Computed values

At the AMSET (on r2SCAN's bands) level, CdSiAsP (I212121) (light: 638, lifetime: 1, gap: HSE06, bands: semilocal) shows a μe in the photovoltaic cell of 305.9 cm²/(V s) and a hole drift mobility in the PV cell of 243.1 cm²/(V s).
According to r2SCAN+rVV10, Ti2O3(SO4) (C2/c) has a calculated min. direct gap of 2.96 eV.
At the PBEsol+DMFT at 600 K with a fixed double counting, paramagnetic level, La4CoFeTi2Ge2N6 (P-4m2) (double counting: fixed, bands: pbesol, kelvin: 600) shows a calculated paramagnetic-phase band gap from dynamical mean-field theory of 0.0 eV, a DMFT mass renormalization of 1.82, a Sommerfeld coefficient γ per formula unit from DMFT of 20.2 mJ/(mol K²), a largest long-lived local moment along one axis in paramagnetic DMFT of 1.02 μ_B and a largest equal-time local moment ⟨m_z²⟩^(1/2) from dynamical mean-field theory (DMFT) of 2.00 μ_B.
According to r2SCAN, Ca2SiO4 (Pbcm) has a V/N of 13 Å³ per atom. Experimentally, Ca2SiO4 (P21/c) has a volume of 12.33 Å³/atom (diffraction).
According to HSE06, La2Tc3O9 (I23) has a highest magnetic moment on any atom of 1.29 μ_B, a magnetisation μ0M of 0.00 T and an energy by which FM order is favored over the best competing order of -208 meV per magnetic atom.
According to HSE06, V2SiO4 (Fddd) has a calculated bandgap of 3.1 eV.
According to r2SCAN, Cr5B4 (P6/mmm) has a heat of formation of -0.3 eV per atom.
According to HSE06, YMn3O5 (P3m1) has a calculated bandgap of 1.7 eV.
At the r2SCAN level, Ni3Pd5 (Im-3m) shows a net spin moment of 0.5 μB/atom.
According to PBEsol, TiFe2Ni4Zn2Al3 (P-3m1) has a volumetric mass density of 7.16 g/cm^3, an energy above the lowest-energy combination of other phases of 26 meV atom⁻¹ and a total DOS at the Fermi energy of 0.74 per eV per atom.
At the r2SCAN level, NaTaWN4 (Pnma) shows a net spin moment of 0.0 μB/atom.
According to r2SCAN+rVV10, Mg2(CH2O2N)(BO3) (Ama2) has a V/N of 13 Å³ per atom.
At the r2SCAN+rVV10 level, La2WO5(O2) (P2_12_12_1) shows a heat of formation of -2.9 eV per atom.
At the r2SCANh level, SrO (Pm-3m) shows a net spin moment of 0.0 μB/atom.
According to r2SCAN+rVV10, Cs2MnGaO4(OH)4 (I-4) has a volumetric mass density of 3.33 g/cm^3, an energy above the lowest-energy combination of other phases of 82 meV atom⁻¹ and an atomization energy per atom of 4.01 eV per atom.
At the r2SCAN level, PaIr3B2 (P6/mmm) shows a V/N of 14 Å³ per atom.
At the r2SCAN+rVV10 level, LaScC2 (Pnma) shows a calculated bandgap of 0.0 eV.
At the r2SCAN+rVV10 level, Sb3Te7 (I4/mmm) shows a V/N of 34 Å³ per atom.
At the r2SCAN+rVV10 level, ZnCrTiSe3S (Cmcm) shows a calculated min. direct gap of 0.41 eV.
According to r2SCAN, Ga2B (P-3m1) has a net spin moment of 0.0 μB/atom.
According to vdW-DF-cx, Tl4Sb4TeS7 (P1) has an energy above the lowest-energy combination of other phases of 39 meV atom⁻¹.
According to r2SCAN+rVV10, Mg2HfAs (Cmcm) has a V/N of 19 Å³ per atom.
According to r2SCAN, Na4TlNiO3 (P4/mmm) has a net spin moment of 0.0 μB/atom.
According to r2SCAN+rVV10, Au6AlP3 (P-1) has a volumetric mass density of 11.86 g/cm^3, an energy above the lowest-energy combination of other phases of 69 meV atom⁻¹, an atomization energy per atom of 3.85 eV per atom and a total DOS at the Fermi energy of 0.17 per eV per atom.
According to r2SCAN, BaAl2O3(TeO3) (P-1) has a volumetric mass density of 5.02 g/cm^3, an energy above the lowest-energy combination of other phases of 68 meV atom⁻¹ and an atomization energy per atom of 5.49 eV per atom.
At the r2SCAN+U level, Y3MnO6 (Cmc2_1) shows a volumetric mass density of 5.20 g/cm^3 and an energy above the lowest-energy combination of other phases of 102 meV atom⁻¹.
According to G0W0 with the Bethe-Salpeter equation (from r2SCAN), MgB2O4 (C2/c) has a lowest direct exciton energy (G0W0+BSE) of 9.93 eV and a calculated exciton binding energy included in the optical gap of 0.80 eV.
At the r2SCAN level, Rb3AsTeS3 (Pnma) shows a V/N of 36 Å³ per atom.
According to r2SCAN, TiMoPt2 (P2_1/m) has a heat of formation of -0.7 eV per atom.
According to r2SCAN, NiPd3Au7 (Cm) has a volumetric mass density of 16.34 g/cm^3, an energy above the lowest-energy combination of other phases of 41 meV atom⁻¹, an atomization energy per atom of 3.77 eV per atom and a total DOS at the Fermi energy of 0.39 per eV per atom.
At the r2SCAN level, the (111) surface plane of CrTi2N4 (Fd-3m) shows a surface energy γ of 1.3 J/m2.
At the r2SCAN level, B2O3 (P2_1/m) shows a G-modulus of 174 GPa and a Young modulus of 423 GPa. In experiments on B2O3 (amorphous), the shear modulus is 7 GPa and the Young's modulus is 17 GPa.